DFT (r2SCAN) gives Mo3 Ta1 Ti2 in P3m1 an atomic volume of 16.2 Å³ per atom.
r²SCAN+rVV10 gives Be2SnSiAs4 in I-4 (+1.6% biaxial strain in the (110) plane) an atomic volume of 20.9 Å³ per atom.
DFT (PBEsol) predicts that Ca4Au2BiP in P2/m has an atomic volume of 23.9 Å³ per atom.
Experiment gives unstrained TiRhAs (Pnma) a volume of 14.88 Å³/atom (diffraction). SCAN+rVV10 gives TiRhAs in F-43m (-1% uniaxial strain along [111]) an atomic volume of 16.4 Å³ per atom.
r²SCAN+D3(BJ) predicts that Se1 Te2 in R3m has an atomic volume of 30.8 Å³ per atom.
MACE-MPA-0 (machine-learned potential) predicts that Ba1 Br6 La1 Na1 in P3 has an atomic volume of 31.3 Å³ per atom.
DFT (r2SCAN) predicts that Ru1 Y2 Zn2 in I4/mmm has an atomic volume of 20.1 Å³ per atom.
In experiments on SrTiO3 (I4/mcm), the volume is 11.84 Å³/atom (diffraction). PET-MAD-S 1.6 (machine-learned potential) predicts that antiferrodistortive SrTiO3 has an atomic volume of 11.9 Å³ per atom.
MACE-MPA-0+D3(BJ) (machine-learned potential) gives Ba2GaNbO6 in Fm-3m an atomic volume of 13.3 Å³ per atom.
HSEsol predicts that Cd1 Ga1 In1 Se2 Te2 in C2 has an atomic volume of 30.2 Å³ per atom.
When unstrained Ga2 O3 (C2/m) is measured, the volume is 10.44 Å³/atom (273 K, diffraction). DFT (PBEsol) predicts that Ga2 O3 in R3m ((0001) biaxial strain, ε = -1.5%) has an atomic volume of 10.0 Å³ per atom.
DFT (PBEsol) predicts that L12 Ni3Ge in Pm-3m ((111) biaxial strain, ε = -1.5%) has an atomic volume of 10.7 Å³ per atom.